| compound | symmetry | system | functional | remark | result | experiment |
|---|---|---|---|---|---|---|
| Sr3Ir2S7 | C2/m | - | PBE | - | near-Fermi-level density of states (DOS, window half-width ≈ 0.4 eV) 0.492 states/eV per atom | - |
| cinnabar (HgS) | P3$_2$21, #154 | (0001) in-plane biaxial strain of -1% | GW (G0W0@PBE) | - | computed direct gap E$_g$,dir 1.871 eV | unstrained HgS (α (cinnabar, hexagonal), P3121): band gap = 2.0 eV |
| LuNbO4 | P21 | - | PBE | - | computed direct gap E$_g$,dir 2.864 eV | - |
| Chevrel-phase LiMo$_6$Se$_8$ | - | - | PBEsol | - | near-Fermi-level density of states (DOS, window half-width ≈ 0.4 eV) 0.547 states/eV per atom | - |
| zincblende GaSb | F-43m, #216 | at 3 gigapascals | GLLB-SC | doubtful | electron band mass 0.04 m₀ | GaSb (zincblende, F-43m) at ambient pressure: electron mass = 0.042 m_e (300 K) |
| SrPbTi$_2$O$_6$ | Imm2, #44 | - | r2SCAN | - | atomic volume 12.3 Å^3/atom | - |
| CuSe$_2$O$_5$ | C2/c, #15 | (010) in-plane biaxial strain of -0.75% | r2SCAN+D3(BJ) | not the ground state | lattice parameter a 12.17 Å; b-axis length 4.938 Å; lattice constant c 7.736 Å; D$_{calc}$ 4.661 g/cm³; mean NN distance 1.733 Å; shortest Se–neighbor distance in the first coordination shell 1.677 Å | CuSe2O5 (monoclinic, C2/c): a = 12.3 Å (single crystal, 6 K, single-crystal neutron diffraction, on the paper's own axes) |
| rocksalt VC | - | - | optB88-vdW | without LO-TO splitting | ω$_{max}$(Γ) 531 1/cm | - |
| MoRe | Cmmm | - | PBE | - | D$_{calc}$ 15.25 g/cm³; mean NN distance 2.711 Å; lattice parameter a 3.131 Å; b-axis length 4.427 Å; lattice constant c 4.432 Å; closest interatomic contact involving molybdenum 2.711 Å | - |
| 2H-Si | - | - | GFN1-xTB (tight binding) | doubtful | electron band mass 0.34 m₀ | Si (phase not stated): electron mass = 0.19 m_e (lowest value of the anisotropic mass) |
| Sc2TaNbO8 | P2 | - | r2SCAN | - | shortest O–neighbor distance in the first coordination shell 1.878 Å; longest O–neighbour distance in the first coordination sphere 2.200 Å | - |
| VMn$_3$O$_8$ | Pmmm, #47 | (010) in-plane biaxial strain of +1% | MACE-MPA-0 (machine-learned potential) | - | strain-induced change in total energy 1.901 meV atom⁻¹; mean in-plane stress σ$_∥$ (positive = tensile) 2.951 GPa | - |
| YScInN$_3$ | P3m1, #156 | [11-20], [0001] shear strain component = +1.2% | HSEsol | - | computed E$_g$ 2.17 eV | - |
| Ti$_2$TaNbAl$_{12}$ | Pmmm, #47 | -2% uniaxial strain parallel to [100] | r2SCAN | - | lattice parameter a 3.747 Å; b-axis length 7.707 Å; lattice constant c 8.589 Å; D$_{calc}$ 4.642 g/cm³; mean NN distance 2.686 Å; shortest Al–neighbor distance in the first coordination shell 2.684 Å | - |
| NbAs | P-6m2 | - | optB88-vdW | - | near-Fermi-level density of states (DOS, window half-width ≈ 0.2 eV) 0.236 states/eV per atom | - |
| AgI | F-43m, #216 | zinc-blende starting geometry | PBEsol | doubtful | static dielectric constant κ 7.2 | static permittivity = 7 (zinc blende) |